We ran optB88-vdW on Br4 In1 O1 W1 (C2/m) (remark: doubtful: it includes the strain energy of another functional's geometry) and found that its energy of formation is -1.29 eV/atom.
When wurtzite-stannite Ag<sub>2</sub>HgSnSe<sub>4</sub> (uniaxially strained by +2% along [010]) is calculated with PET-OMAD-S+D3(BJ) (machine-learned potential), the volume is 26.4 Å³/atom. Experimentally, unstrained Ag2HgSnSe4 (Pmn21) has a volume of 27.13 Å³/atom (diffraction).
We ran DFT (PBEsol) on Co6 Fe5 Ga1 (Immm) and found that its volume is 11.1 Å³/atom.
We ran rVV10 on C8H18N2O4 (C2/m) (at 2 GPa) and found that its mean electron mass is 2.11 m_e.
We ran PET-OMAD-S (machine-learned potential) on Hg2 Pb1 Se4 Zn1 (R3m) and found that its energy of formation is -0.31 eV/atom.
When C<sub>8</sub>H<sub>6</sub>Te<sub>2</sub> (P2<sub>1</sub>/c) (under 1 GPa pressure) is calculated with HSE06+D3, the volume is 12.8 Å³/atom.
We ran DFT (PBEsol) on Ba5N2SeS (Cm) (remark: doubtful: two programs disagree under PBEsol) and found that its hole mass (harmonic mean over directions) is 2.988 m_e.
We ran DFT (PBEsol) on Li5PO (P4/mmm) and found that its calculated smallest direct gap is 1.212 eV.
We ran MACE-MPA-0+D3(BJ) (machine-learned potential) on TiS5 (Cmcm) (remark: without LO-TO splitting) and found that its top optical phonon is 526 cm-1.
We ran DFT (PBEsol) on Cr1 Ni1 Pd1 Pt1 (P2/m) ((010) plane strained biaxially by +1.6%) and found that its volume is 13.6 Å³/atom.
When C4H8I4Sn (P-421c) (+0.5% biaxial strain in the (110) plane) is calculated with rVV10, the calculated smallest direct gap is 2.722 eV.
We ran r2SCANh on Cd1 Pb2 S4 Sn1 (R3m) and found that its calculated band gap is 1.04 eV.
We ran DFT (PBEsol) on Co11 Ir1 (P-62m) and found that its net moment is 1.52 μB/atom.
When As1 S3 Sn1 (R-3) is calculated with DFT-LDA, the mean electron mass is 0.43 m_e.
We ran vdW-DF2 on Ba2 O6 Ru1 Zn1 (Fm-3m) (remark: not the ground state) and found that its density of states within about 0.2 eV of the Fermi level is 0.512 states/eV per atom, its spin polarisation near the Fermi level is 94.34 % and its largest spin moment on one atom is 1.167 μB.
When Mn1 N2 Se2 (P-3m1) is calculated with rev-vdW-DF2+SOC, the density of states within about 0.2 eV of the Fermi level is 0.258 states/eV per atom, the largest spin moment on one atom is 2.721 μB and the largest orbital moment on one atom, in size is 0.028 μB.